Simulation summary

ordered HfTa₀.₅Nb₀.₅C₂ in C2/m, No. 12, +3% isotropic strain within the (001) plane
functional: DFT-PBE
density of states within about 0.2 eV of the Fermi energy: 0.315 states/eV per atom

Ba₂TiSnO₆ (barium titanium tin oxide) in Pmm2, No. 25, P = 3 GPa
functional: GLLB-SC
theoretical direct gap Eg,dir: 4.304 eV

YSc₂AlN₄ (yttrium scandium aluminum nitride) in I4̄m2, No. 119
functional: PET-OMat-S (machine-learned potential)
enthalpy of formation: -1.5 eV atom⁻¹

In in C2/m
functional: DFT-PBE
V/N: 28 Å³ per atom
lab value: In (I4/mmm): volume = 26.02 Å³/atom (diffraction)

Sr₂MgReO₆ (strontium magnesium rhenium oxide) in Fm3̄m, No. 225, P = 20 GPa
functional: PET-OMat-S (machine-learned potential)
V/N: 11 Å³ per atom
lab value: Sr2MgReO6 (I4/mmm) at ambient pressure: volume = 12.30 Å³/atom (diffraction)

YbSnWO₆ (ytterbium tin tungsten oxide) in P4mm, No. 99, P = 6 GPa
functional: SevenNet-0 (machine-learned potential)
V/N: 13 Å³ per atom

ordered Mg₀.₅Zn₀.₅O in P6̄m2, No. 187, -1.5% isotropic strain within the (101̄0) plane
functional: DFT-PBEsol
elastic strain energy: 2.815 meV/atom
average in-plane stress (tensile positive): -2.573 GPa

WAg intermetallic in Cmmm, No. 65
functional: DFT-PBEsol
density of states within about 0.2 eV of the Fermi energy: 0.702 states/eV per atom
average Fermi velocity: 5.343 10⁵ m/s

wurtzite MgO in P63mc, +1.12% shear strain between [1-100] and [11-20]
functional: HSE06@PBE
theoretical band gap: 5.1 eV
lab value: unstrained MgO (rock salt, Fm-3m): band gap = 7.7 eV

Bi₂S₃ (bismuth sulfide) in Pnma, No. 62
functional: DFT (LDA)
theoretical band gap: 1.1 eV
lab value: band gap = 1.3 eV (orthorhombic)

ordered Al₀.₇₅In₀.₂₅P in Amm2, No. 38
functional: WC
theoretical direct gap Eg,dir: 1.403 eV

TiSn intermetallic in P6₃/mmc, No. 194
functional: rSCAN
remark: doubtful
density of states within about 0.2 eV of the Fermi energy: 0.813 states/eV per atom

Cr2F5 in C2/c, spins alternating (001) planes
functional: vdW-DF2
highest spin magnetic moment among all atomic sites: 3.678 Bohr magnetons
energy referenced to the state obtained from a ferromagnetic (FM) initial guess: 13.37 meV per Cr atom
lab value: Cr2F5 (C2/c): ordered moment = 2.66 μB (for Cr, 2 K, neutron powder diffraction)

AlB2As3 in P-6m2, at 8 GPa
functional: PBE+D3(BJ)
V/N: 16 Å³ per atom

CsSnI₂Br perovskite in P4/mmm, No. 123, uniaxial strain ε = +1.5% along [100]
functional: DFT-PBEsol
remark: doubtful: the gap is so narrow that the bands may be crossed or inverted
theoretical band gap: 0.1 eV
lab value: unstrained CsSnI2Br (phase not stated): optical gap = 1.37 eV (Tauc plot)

Au₃Cd intermetallic in Pm3̄m, No. 221
functional: DFT-PBE
V/N: 19 Å³ per atom
lab value: Au3Cd (P4/mmm): volume = 17.46 Å³/atom (diffraction)